Simulation summary

1. MgSrNF (space group R3m): HSE06 (remark: doubtful: two programs disagree under PBEsol) length of lattice vector c 20.77 Å
2. TaPt₈ (space group I4/mmm, No. 139), +0.8% uniaxial strain along [100]: r²SCAN length of lattice vector c 3.912 Å, density 20.80 g cm⁻³, average nearest-neighbor distance 2.748 Å, distance from platinum to the closest atom in its first coordination shell 2.723 Å, longest Pt–neighbour distance in the first coordination sphere 2.890 Å, mean lateral strain ε_lat -0.284 %
3. SnSi₃ (space group P4̄m2, No. 115), -1.5% uniaxial strain along [100]: r²SCAN length of lattice vector c 5.783 Å, density 3.635 g cm⁻³, average nearest-neighbor distance 2.428 Å, distance from silicon to the closest atom in its first coordination shell 2.381 Å, longest Si–neighbour distance in the first coordination sphere 2.560 Å, mean lateral strain ε_lat 0.308 %
4. TiTe2 (space group P63/mmc): r²SCAN+rVV10 (remark: doubtful) length of lattice vector c 13.38 Å
5. SiSH₂ (space group Cm, No. 8): rVV10 (remark: doubtful) length of lattice vector c 7.645 Å
6. CaNiGa₆ (space group P4/mmm, No. 123): PBEsol (remark: doubtful) length of lattice vector c 8.048 Å
7. CsRbAuF₆ (space group Cm, No. 8): r²SCAN (remark: doubtful: two programs disagree under PBEsol) length of lattice vector c 4.919 Å, longest Rb–neighbour distance in the first coordination sphere 3.144 Å
8. WC-type ZrTe, +2.4% biaxial strain in the (10-10) plane: r²SCAN length of lattice vector c 3.962 Å, density 7.301 g cm⁻³, average nearest-neighbor distance 2.944 Å, distance from tellurium to the closest atom in its first coordination shell 2.944 Å, longest Te–neighbour distance in the first coordination sphere 2.969 Å, lattice strain Δd/d0 of the (101̄0) planes -2.208 % [measured: unstrained ZrTe (P-6m2): a = 3.763, c = 3.862 Å (diffraction)]